{"formula": "Ba3ZrHf2O9", "sg": "Cmmm", "xc": "MACE-MPA-0+D3(BJ) (machine-learned potential)", "remark": "without LO-TO splitting", "ω_max(Γ) [cm-1]": 760}
{"formula": "Co2NBr", "sg": "P-4m2", "xc": "PET-MAD-S 1.6 (machine-learned potential)", "remark": "without LO-TO splitting", "ω_max(Γ) [cm-1]": 660}
{"formula": "Sn3C2Ge", "sg": "P3m1, no. 156", "xc": "MACE-MPA-0 (machine-learned potential)", "remark": "without LO-TO splitting", "ω_max(Γ) [cm-1]": 527}
{"formula": "Ba2RuTaO6", "sg": "Fm-3m", "xc": "MACE-MPA-0 (machine-learned potential)", "remark": "without LO-TO splitting", "ω_max(Γ) [cm-1]": 721}
{"formula": "InScO3", "sg": "P3m1", "xc": "DFT (LDA)", "remark": "without LO-TO splitting", "ω_max(Γ) [cm-1]": 575}
{"formula": "RbN2", "sg": "I4/mmm, no. 139", "xc": "DFT-PBEsol", "remark": "without LO-TO splitting", "ω_max(Γ) [cm-1]": 1965}
{"formula": "GeSnO2", "sg": "P4mm, no. 99", "xc": "rev-vdW-DF2", "remark": "without LO-TO splitting", "ω_max(Γ) [cm-1]": 462}
{"formula": "Pd2Pb3", "sg": "P-3m1, no. 164", "xc": "PET-MAD-S 1.6 (machine-learned potential)", "remark": "without LO-TO splitting", "ω_max(Γ) [cm-1]": 102}
{"formula": "LaY", "sg": "P-6m2, no. 187", "case": "under 4 GPa pressure", "xc": "DFT-PBE", "remark": "without LO-TO splitting", "ω_max(Γ) [cm-1]": 111}
{"formula": "Cd2LiGe", "sg": "F-43m, no. 216", "xc": "DFT-PBE", "remark": "without LO-TO splitting", "ω_max(Γ) [cm-1]": 183}
{"formula": "calcite CaCO3", "xc": "DFT (LDA)", "remark": "without LO-TO splitting", "ω_max(Γ) [cm-1]": 1469, "observed": "CaCO3 (calcite, R-3c): highest zone-centre phonon = 1440 cm⁻¹ (powder, film, micro-Raman)"}
{"formula": "Ga5Al3Se8", "sg": "P3m1, no. 156", "xc": "PBE+D3(BJ)", "remark": "without LO-TO splitting", "ω_max(Γ) [cm-1]": 413}
{"formula": "Bi3AlO6", "sg": "R3", "xc": "MACE-MPA-0 (machine-learned potential)", "remark": "without LO-TO splitting", "ω_max(Γ) [cm-1]": 586}
{"formula": "Cs2GeCl6", "sg": "Fm-3m, no. 225", "case": "(001) plane strained biaxially by -2.25%", "xc": "DFT-PBEsol", "remark": "without LO-TO splitting", "ω_max(Γ) [cm-1]": 298}
{"formula": "NbP", "sg": "P-6m2, no. 187", "xc": "DFT-PBE", "remark": "without LO-TO splitting", "ω_max(Γ) [cm-1]": 359, "observed": "NbP (non-centrosymmetric body-centred tetragonal (NbAs type), I41md): highest zone-centre phonon = 389.2 cm⁻¹ (single crystal, 300 K, polarized micro-Raman)"}
{"formula": "Ge2Au2Te5", "sg": "P-3m1, no. 164", "xc": "rev-vdW-DF2", "remark": "without LO-TO splitting", "ω_max(Γ) [cm-1]": 146}